Simulation summary

CaPbTl2Se2I2 [R3m] by r2SCAN+rVV10 → cell volume per atom 34.3 Å3/atom
U$_{2}$N$_{3}$ [P-3m1, trigonal] by DFT-r2SCAN → cell volume per atom 13.7 Å3/atom [experiment: volume 13.82 Å³/atom (diffraction)]
SrAuSi$_{2}$ [Cmcm, orthorhombic] by DFT-PBEsol → cell volume per atom 20.6 Å3/atom
BaAlGeF [P4/nmm, tetragonal] by optB88-vdW → cell volume per atom 22.3 Å3/atom
ScIn$_{3}$S$_{6}$ [R32, rhombohedral], R32 order with 50% unlike pairs by DFT-r2SCAN → cell volume per atom 22.1 Å3/atom
YInN$_{2}$ [C2/m, monoclinic] by SevenNet-0 (machine-learned potential) → cell volume per atom 14.0 Å3/atom
MgVO3 [Cmcm], -2% biaxial strain in the (010) plane by MACE-MPA-0 (machine-learned potential) → cell volume per atom 14.3 Å3/atom [experiment: unstrained MgVO3 (Cmmm): volume 13.88 Å³/atom (diffraction)]
Ti$_{4}$Ru$_{2}$Fe$_{4}$Ir$_{2}$Zn$_{3}$Ga [Fmm2, orthorhombic], at 4 GPa by DFT-PBEsol → cell volume per atom 12.8 Å3/atom
Li$_{2}$MoTe$_{4}$ [I-42m, tetragonal] by rev-vdW-DF2 → cell volume per atom 32.0 Å3/atom
La$_{2}$Pd$_{2}$Ag [Cmmm, orthorhombic], -2% biaxial strain in the (001) plane by DFT-PBEsol → cell volume per atom 23.1 Å3/atom
BaCu2O2 [I41/amd], +1% uniaxial strain along [001] by rigid-ion Morse (force field) (remark: doubtful: it relaxed to a cell whose proportions differ from the given one's by over 8%) → cell volume per atom 16.1 Å3/atom [experiment: unstrained BaCu2O2 (I41/amd): volume 16.48 Å³/atom (diffraction)]
HfSiO$_{4}$ [Cmmm, orthorhombic] by WC → cell volume per atom 10.2 Å3/atom [experiment: HfSiO4 (I41/amd): volume 10.73 Å³/atom (diffraction)]